DFT results

Formula; Symmetry; Case; Method; Remark; Result; experiment
NaPbI3 (sodium lead iodide); Pm-3m, no. 221; -; PET-OMat-S (machine-learned potential); -; "G_H 5.40 GPa; Young's modulus (Voigt–Reuss–Hill average) 14.55 GPa; C11 37.57 GPa; C12 4.99 GPa; C44 2.00 GPa; Hill-averaged Poisson ratio 0.347"; -
Mg2PCl; R3m, no. 160; -; vdW-DF-cx; -; computed direct band gap 0.294 eV; -
BiFeO3; R3m; at 4 GPa; GGA-PBEsol; -; computed band gap E_g 0.0 eV; -
SnSSe; -; sheet; HSE06@PBE; doubtful; ionization potential 6.6 eV; -
h-boron nitride; -; -4.5% equibiaxial strain in (0001), other strain components zero; rev-vdW-DF2; -; "mean nearest-neighbour distance 1.385 Å; shortest B nearest-neighbour distance 1.385 Å; maximum distance from B to its first-shell neighbors 1.385 Å"; -
c-hafnium oxide; -; -; GGA-PBEsol; -; "ρ_calc 11.05 g/cm^3; mean nearest-neighbour distance 2.174 Å; lattice parameter along the a axis 5.020 Å; average distance from the Hf site to its 8 nearest neighbors 2.174 Å"; density = 10.43 g/cm³ (cubic), a = 5.12 Å (fluorite)
ordered Ca0.5Sr0.5PtO3; P-6m2, no. 187; -; GGA-PBEsol; -; cell volume per atom 13 A^3/atom; -
TiO2; Fd-3m; -0.8% uniaxial strain along [001]; PET-MAD-S 1.6 (machine-learned potential); -; "strain-induced change in total energy 0.153 meV per atom; uniaxial stress (tension positive) -0.238 GPa"; -
Cu3Ba2O4Cl2; I4/mmm, no. 139; [001], [100] shear strain component = +2.25%; PET-OMAD-S (machine-learned potential); -; "strain-induced change in total energy 0.406 meV per atom; shear stress 0.316 GPa"; -
Mn3Co3GaGe (manganese cobalt gallium germanide); P4mm, no. 99; -; GGA-PBEsol; -; cell volume per atom 12 A^3/atom; -
AlGaO3; R3c; -; r²SCAN; -; hole conductivity effective mass (directional harmonic mean) 1.497 m_e; -
SnHgSe2 (tin mercury selenide); R-3m, no. 166; -; GGA-PBEsol; -; "electronic density of states near the Fermi level (within about 0.2 eV) 0.395 states/eV per atom; average v_F 7.445 10⁵ m/s"; -
GaSbN2; P3m1; at 0.5 GPa; GGA-PBE; -; computed direct band gap 0.639 eV; -
yttrium tantalate; P21, no. 4; +2.4% isotropic strain within the (001) plane; GGA-PBEsol; -; computed direct band gap 3.095 eV; unstrained YTaO4 (C2/c): optical gap = 5.0 eV (single crystal, absorption edge from Tauc plots of polarized transmittance)
Ti4CrN5; R-3m; at 12 GPa; GGA-PBE; -; "lattice parameter along the a axis 2.965 Å; unit cell dimension c 35.65 Å; ρ_calc 5.753 g/cm^3; mean nearest-neighbour distance 2.077 Å; shortest Ti nearest-neighbour distance 2.087 Å; maximum distance from Ti to its first-shell neighbors 2.103 Å"; -
Ti2ZrN2O; I4mm, no. 107; +0.5% isotropic strain within the (100) plane; GGA-PBEsol; -; "electronic density of states near the Fermi level (within about 0.2 eV) 0.520 states/eV per atom; strain-induced change in total energy 0.673 meV per atom; mean in-plane stress σ_∥ (positive = tensile) 2.060 GPa"; -
Mg4VN4; P-43m; -2.4% biaxial strain in the (001) plane; MACE-MPA-0 (machine-learned potential); -; cell volume per atom 12 A^3/atom; -
ScCu2InO4 (scandium copper indium oxide); C2/m, no. 12; -2% isotropic strain within the (001) plane; GLLB-SC; -; CBM effective mass 0.53 m_e; -
GeTeO4; Cmmm; -; PET-MAD-S 1.6+D3(BJ) (machine-learned potential); -; cell volume per atom 12 A^3/atom; -
β-silicon nitride; -; ε_[1-100] = +1.2%, uniaxial; GGA-PBEsol; -; CBM effective mass 0.50 m_e; Si3N4 (amorphous): electron mass = 0.5 m_e (film, approximate value)
skutterudite cobalt triphosphide; -; -; GGA-PBE; doubtful; electronic density of states near the Fermi level (within about 0.4 eV) 0.056 states/eV per atom; -
BiPrTe2Cl2; P4mm, no. 99; -; MACE-MPA-0+D3(BJ) (machine-learned potential); -; formation energy per atom -1.4 eV per atom; -
cubic VCaO3; Pm-3m, no. 221; -; GGA-PBEsol; without LO-TO splitting; maximum zone-center phonon frequency (no LO-TO splitting) 636 cm-1; -
ZrPtSSe3; -; sheet; HSE06@PBE; -; computed band gap E_g 1.2 eV; -
CsCl-type LaHg; Pm-3m; -; MS2; -; cell volume per atom 29 A^3/atom; volume = 28.25 Å³/atom (diffraction)
TiVZn6 intermetallic; P4/mmm, no. 123; ε_[110] = +1.5%, uniaxial; GGA-PBE; -; mean ε_trans -0.432 %; -
Al4P3As; I-42m; -; GW (G0W0@PBE); doubtful: the step to a band edge, which was taken from another method's bands, may not hold here; computed band gap E_g 2.1 eV; -
CdZn5S3Te3; P3m1; -; DFT-LDA; -; formation energy per atom -0.5 eV per atom; -
rock salt gallium nitride; Fm-3m, no. 225; -; GGA-PBEsol; without LO-TO splitting; maximum zone-center phonon frequency (no LO-TO splitting) 242 cm-1; GaN (F-43m): highest zone-centre phonon = 552 cm⁻¹
BaPd2P2 (barium palladium phosphide); P4/mmm, no. 123; -; GGA-PBEsol; -; minimum optical phonon frequency ω_min at the Γ point (imaginary modes negative) 89.76 cm-1; -
TiNiGePb; Pmn21, no. 31; -; optB88-vdW; -; formation energy per atom -0.2 eV per atom; -
Sn2RuTaO6 (tin ruthenium tantalum oxide); Fm-3m, no. 225; -; WC; -; total magnetic moment per atom 0.0 Bohr magnetons per atom; -